DFT results

- iron vanadium oxide (FeV2O4) [Fd-3m]: r²SCAN0 bulk modulus B 193 GPa
- lead germanate (Pb5Ge3O11) [P3]: BEEF-vdW shear modulus (isotropic average) 19.4 GPa, isotropic modulus of elasticity E 48.1 GPa, isotropic Poisson's ratio 0.239, single-crystal elastic constant C11 60.3 GPa, single-crystal elastic constant C12 22.8 GPa, single-crystal elastic constant C13 11.4 GPa [expt.: shear modulus = 23.91 GPa (trigonal, single crystal, 298 K, Hill average of single-crystal constants, adiabatic, resonance), Poisson's ratio = 0.248 (trigonal, single crystal, 298 K, Hill average of single-crystal constants, adiabatic, resonance), C11 = 67.8 GPa (298 K, ultrasonic pulse superposition), C12 = 25.7 GPa (298 K, ultrasonic), C13 = 18.9 GPa (298 K, ultrasonic)]
- Ba5Nb4O15 [P-3m1]: PBE0 enthalpy of formation -3.05 eV atom⁻¹
- Heusler Co2TiAl [Fm-3m]: vdW-DF-cx cell volume per atom 12.0 Å^3/atom
- EuO [Fm-3m]: DFT-PBEsol a 4.961 Å [expt.: a = 5.141 Å]
- spinel CuRh2S4 [Fd-3m]: OFR2 total magnetic moment per atom 0.00 μB/atom
- perovskite KMgF3 [Pm-3m], on the r2SCAN structure: DFT-PBEsol (remark: on the structure from r²SCAN) high-frequency relative permittivity 2.12 [expt.: electronic permittivity = 1.85 (single crystal, infrared reflectivity at room temperature)]
- I6 Pb5 S2 [C2/m], on the r2SCAN+rVV10 structure: r²SCAN0 calculated band gap E_g 3.34 eV [expt.: optical gap = 2.0 eV (approximate value, reflection spectra)]
- orthorhombic ZnSb [Pbca]: BEEF-vdW a 6.392 Å, lattice constant b 7.897 Å, c 8.288 Å [expt.: a = 6.218, b = 7.741, c = 8.115 Å (diffraction, on the paper's own axes)]
- 2H-WSe2 [P63/mmc]: B3LYP (remark: it relaxed far from the starting structure; without LO-TO splitting) highest phonon wavenumber at q = 0 (without LO–TO splitting) 302 1/cm [expt.: highest zone-centre phonon = 310 cm⁻¹ (resonant Raman scattering)]
- vacancy-ordered double perovskite cesium tellurium iodide: AM05 a 11.963 Å [expt.: a = 11.709 Å (300 K, time-of-flight neutron powder diffraction)]
- titanium tin carbide MAX phase: SCAN single-crystal elastic constant C33 284 GPa, single-crystal elastic constant C44 106 GPa, single-crystal elastic constant C66 97.8 GPa
- CsCl-type RhGa: revPBE+D3 enthalpy of formation -0.77 eV atom⁻¹ [expt.: formation enthalpy = -146 kJ/mol (give or take 0.024, by direct synthesis calorimetry)]
- rutile titanium dioxide [P42/mnm]: DFT-PBE calculated band gap E_g 1.85 eV [expt.: band gap = 3.03 eV (rutile, bulk)]
- CaCu5-type lanthanum pentanickel: DFT-PBE shear modulus (isotropic average) 58.6 GPa, isotropic modulus of elasticity E 154 GPa, isotropic Poisson's ratio 0.311, single-crystal elastic constant C11 202 GPa, single-crystal elastic constant C12 107 GPa, single-crystal elastic constant C13 87.0 GPa [expt.: shear modulus = 59.2 GPa (ultrasound), Young's modulus = 162.8 GPa (0 K, resonant ultrasound), Poisson's ratio = 0.31 (ultrasound), C11 = 190 GPa (hexagonal), C12 = 96.9 GPa (hexagonal), C13 = 84.8 GPa (hexagonal)]
- cobalt carbonate (CoCO3) [R-3c]: vdW-DF2 (remark: in its own antiferromagnetic order) total magnetic moment per atom 0.00 μB/atom
- rock-salt lead telluride: r²SCAN+rVV10 frequency of the highest optical mode at Γ with LO–TO splitting 118 1/cm, wavenumber of the LO mode at the zone centre 118 1/cm [expt.: zone-centre LO phonon = 112 cm⁻¹]
- chalcopyrite zinc germanium arsenide: PBE0 bulk modulus B 70 GPa
- chalcopyrite AgFeSe2 [I-42d]: B3LYP (remark: in its own antiferromagnetic order) total magnetic moment per atom 0.00 μB/atom
- BaGa2Ge2O8 [P21/c]: B3LYP enthalpy of formation -2.20 eV atom⁻¹
- B1 Fe2 O12 P3 [P63/m], on the r2SCAN+U structure: CAM-B3LYP calculated direct band gap 7.35 eV
- calcium hexaboride (CaB6) [Pm-3m]: DFT (LDA) bulk modulus B 159 GPa [expt.: bulk modulus = 170 GPa (powder, synchrotron XRD in a diamond anvil cell at room temperature)]
- Mg2Si [Fm-3m]: optB86b-vdW speed of sound for longitudinal waves 7.64 km s⁻¹, shear sound velocity 4.82 km s⁻¹, θ_Debye 570 K [expt.: Debye temperature = 450 K (300 K)]
- CrSb2 [Pnnm]: optB86b-vdW speed of sound for longitudinal waves 4.39 km s⁻¹, shear sound velocity 2.59 km s⁻¹, θ_Debye 299 K [expt.: Debye temperature = 290 K (marcasite/loellingite type, 90 K, calorimetric, maximum of the temperature-dependent Debye temperature)]
- tetragonal thallium monoselenide [I4/mcm]: HSEsol cell volume per atom 27.7 Å^3/atom [expt.: volume = 28.02 Å³/atom (diffraction)]
- Fe2CoGa intermetallic [F-43m]: rev-vdW-DF2 cell volume per atom 11.5 Å^3/atom [expt.: Fe2CoGa (Fm-3m): volume = 11.99 Å³/atom (diffraction)]
- strontianite (strontium carbonate): r²SCAN0 bulk modulus B 67 GPa [expt.: bulk modulus = 62 GPa (powder, high-pressure X-ray diffraction)]
- Br6 Te1 Tl2 [P4/mnc]: r²SCAN+rVV10 cohesion energy 2.47 eV atom⁻¹
- cubic Sc2O3 [Ia-3]: revPBE+D3 (remark: of the electrons alone, at long wavelengths) real part of the refractive index 2.14, n_max − n_min 0.000 [expt.: refractive index = 1.91]
- lanthanum zirconate pyrochlore: r²SCAN0 enthalpy of formation -3.89 eV atom⁻¹ [expt.: formation enthalpy = -4102 kJ/mol (powder, 298 K, high-temperature oxide melt drop solution calorimetry)]
- half-Heusler titanium nickel tin: DFT (LDA) enthalpy of formation -0.61 eV atom⁻¹
- C16 copper dialuminide: BEEF-vdW single-crystal elastic constant C33 186 GPa, single-crystal elastic constant C44 22.7 GPa, single-crystal elastic constant C66 43.0 GPa